First-principles data

Task: estimate the r²SCAN result for Ni$_6$NbZr in P$\bar{6}$m2.
Answer: formation energy -0.3 eV per atom

Task: estimate the r²SCAN+rVV10 result for PbAu7TcSb7F48 in P-1.
Answer: formation energy -2.0 eV per atom

Task: estimate the r²SCAN+rVV10 result for BC35N2 in Cm.
Answer: formation energy 0.0 eV per atom

Q: What does r²SCAN give for AlAc$_2$LuO$_6$ in R$\bar{3}$?
A: The formation energy is -3.6 eV per atom.

Q: What does r²SCAN give for ZrBaGe$_3$O$_9$ in P$\bar{6}$c2?
A: The formation energy is -2.5 eV per atom.

Task: estimate the HSE06+D3 result for Cs$_2$Te in Pnma.
Answer: formation energy -1.2 eV per atom
Experiment gives it a formation enthalpy of -363 kJ/mol (at 298.15 K, by solution calorimetry).

Q: What does r²SCAN give for PtY$_4$S$_2$ in Cmcm?
A: The formation energy is -1.7 eV per atom.

Q: What does r²SCAN+rVV10 give for IrSbO3 in R-3?
A: The formation energy is -0.9 eV per atom.

Q: What does r²SCAN give for Al$_2$Ca$_3$O$_6$ in I4/mmm?
A: The formation energy is -3.2 eV per atom.
In experiments on Al2Ca3O6 (amorphous), the formation enthalpy is -849 kcal/mol.

Q: What does r²SCAN give for Zr$_9$Bi$_2$N$_6$ in P$\bar{6}$2m?
A: The formation energy is -1.3 eV per atom.

Q: What does r²SCAN give for Ni$_3$Mo$_6$GeN$_2$ in C2?
A: The formation energy is -0.2 eV per atom.

Q: What does r²SCAN give for SmCuPb in P63mc?
A: The formation energy is -0.5 eV per atom.

Task: estimate the HSEsol result for ZnMg$_2$O$_3$ in Pnma.
Answer: formation energy -2.4 eV per atom

Q: What does r²SCAN+U give for MoSrO$_3$ in C2/m?
A: The formation energy is -2.6 eV per atom.
Experiment gives MoSrO3 (Pm-3m) a formation enthalpy of -306 kcal/mol (298 K).

Task: estimate the r²SCAN result for ScZnCuO$_3$ in R3m.
Answer: formation energy -2.3 eV per atom

Q: What does r²SCAN give for Ga8SbAs7 in Pmn21?
A: The formation energy is -0.4 eV per atom.